{"compound": "MgCu₂SiS₄", "space_group": "#31", "method": "r2SCAN", "lattice constant a [Å]": 7.542, "lattice constant b [Å]": 6.406, "lattice constant c [Å]": 6.170, "measured": "a = 7.563, b = 6.448, c = 6.179 Å (single crystal, single-crystal X-ray diffraction, on the paper's own axes)"}
{"compound": "Ti₂AlC MAX phase", "space_group": "#194", "system": "Sc(Ti) defect, 25% Sc-doped", "method": "r2SCAN", "lattice constant a [Å]": 3.103, "lattice constant c [Å]": 14.04, "mean distance from the doped site to its 3 nearest neighbours [Å]": 2.256, "change in volume per atom [%]": 5.650}